Calculated properties

CuInSe2 (P-4m2), +1% axial strain in the [001] direction
functional: optB88-vdW
volume: 26.2 Å³ per atom
lab value: unstrained CuInSe2 (I-42d): volume 24.30 Å³/atom (293 K, diffraction)

Ge8S2Se5Te (Pm), -1% axial strain in the [100] direction
functional: rev-vdW-DF2
volume: 23.5 Å³ per atom